First-principles data

| compound | space group | system | functional | remark | result | observed |
|---|---|---|---|---|---|---|
| WMoS₂Se₂ | No. 156 | - | LDA | - | calculated band gap 0.55 eV | WMoS2Se2 (alloy, P63/mmc): optical gap = 1.74 eV (nanostructure, UV-Vis absorbance) |
| NbMoS₃Se | - | sheet, -1.5% uniaxial strain along the shortest lattice vector | rev-vdW-DF2 | doubtful | E_vac − E_F 6.16 eV | - |
| NaTi₃Se₆ | No. 164 | - | LDA (VWN) | - | calculated band gap 0.00 eV | - |
| YI3 | P-31m | - | PBE | doubtful: it includes the strain energy of another functional's geometry | E_form -1.57 eV per atom | YI3 (β): formation enthalpy = -1.552 eV/atom (298 K) |
| La₂CaMoO₆ | No. 148 | - | PBE | - | net magnetic moment μ 0.20 μB/atom | - |
| W₂Hf₂SeTe₇ | No. 156 | - | rev-vdW-DF2 | - | electronic density of states near the Fermi level (within about 0.4 eV) 0.380 states/eV per atom | - |
| Mo₃TaS₆Se₂ | No. 156 | - | SCAN | - | electronic density of states near the Fermi level (within about 0.4 eV) 0.172 states/eV per atom | - |
| cubic CsPbF3 | Pm-3m | +0.5% uniaxial strain along [001] | CHGNet 0.3.0+D3(BJ) (machine-learned potential) | - | average volume per atom 23.1 Å³/atom | unstrained CsPbF3 (Pm-3m): volume = 21.77 Å³/atom (diffraction) |
| Pd₂CuAl | No. 187 | under an applied pressure of 4 GPa | PBEsol | - | electronic density of states near the Fermi level (within about 0.2 eV) 0.496 states/eV per atom | - |
| W₂MnFe | No. 123 | - | PBE | - | mass per unit volume 14.62 g/cm^3; mean NN distance 2.602 angstrom; lattice parameter a 2.987 angstrom; length of lattice vector c 6.090 angstrom; W-site bond length averaged over the 8 nearest neighbours 2.604 angstrom | - |
| ilmenite-type lithium tantalate | - | shear strain of +5.4% between the [112̄0] and [0001] directions | PBE | - | mean NN distance 1.959 angstrom; min. Li–1NN distance 2.132 angstrom; distance from lithium to the furthest atom in its first coordination sphere 2.482 angstrom | - |
| Mo₂Se₃Te | No. 156 | (0001) biaxial strain, ε = -3% | LDA | without LO-TO splitting | highest phonon wavenumber at q = 0 (without LO–TO splitting) 356 cm-1 | - |
| YSc2Al2N5 | R3m | - | PET-MAD-S 1.6+D3(BJ) (machine-learned potential) | - | B_0 208 GPa | - |
| TaTi₂Se₆ | No. 12 | - | rVV10 | - | electronic density of states near the Fermi level (within about 0.2 eV) 0.481 states/eV per atom | - |
| InGa2As2Sb | P3m1 | +1.2% uniaxial strain along [1-100] | PBEsol | - | average volume per atom 26.7 Å³/atom | - |
| Zr₂Se₃S | No. 8 | (100) biaxial strain, ε_∥ = +1%, ε_⊥ = 0 | PBE+D3(BJ) | - | strain energy 1.699 meV atom⁻¹; half-trace of the in-plane stress tensor (compression negative) 1.373 GPa | - |
| Mo₂S₃Te | No. 187 | (0001) biaxial strain, ε = +1% | LDA | - | average volume per atom 19.0 Å³/atom | - |
| beta-indium monoselenide | No. 194 | - | PBE+D3(BJ) | - | lattice parameter a 4.033 angstrom; length of lattice vector c 16.78 angstrom; mass per unit volume 5.448 g/cm^3; mean NN distance 2.661 angstrom | a = 4, c = 16.62 Å (β, exfoliated flakes, X-ray diffraction), density = 5.55 g/cm³ (hexagonal) |
| Hf2ZrNb2N5 | R3m | +3.6% uniaxial strain along [11-20] | BLYP | - | calculated band gap 0.00 eV | - |
| Ru₂IrNi | No. 10 | under an applied pressure of 5 GPa | PBEsol | - | electronic density of states near the Fermi level (within about 0.2 eV) 1.190 states/eV per atom; mean carrier speed at the Fermi energy 3.951 10⁵ m/s | - |
| zinc-blende gallium bismuthide | - | - | PBEsol | - | Voigt-Reuss-Hill Poisson ratio ν_VRH 0.285; longitudinal acoustic velocity (polycrystalline average) 3.093 km s⁻¹; transverse elastic wave velocity in the polycrystal 1.695 km s⁻¹; Debye temperature Θ_D from the average sound velocity 177.7 K | - |
| KHgAs | No. 186 | - | AM05 | - | calculated band gap 0.00 eV | KHgAs (P63/mmc): band gap = 0.14 eV (single crystal, thermal activation fit of resistivity) |
| Hf₂VC₃ | No. 139 | - | PBEsol | - | electronic density of states near the Fermi level (within about 0.2 eV) 0.373 states/eV per atom | - |
| Ba₂ZrTiO₆ | No. 225 | (001) biaxial strain, ε = +1% | GW (G₀W₀@PBE) | - | calculated band gap 3.70 eV | unstrained Ba2ZrTiO6 (alloy, Pm-3m): band gap = 3.3 eV (diffuse reflectance) |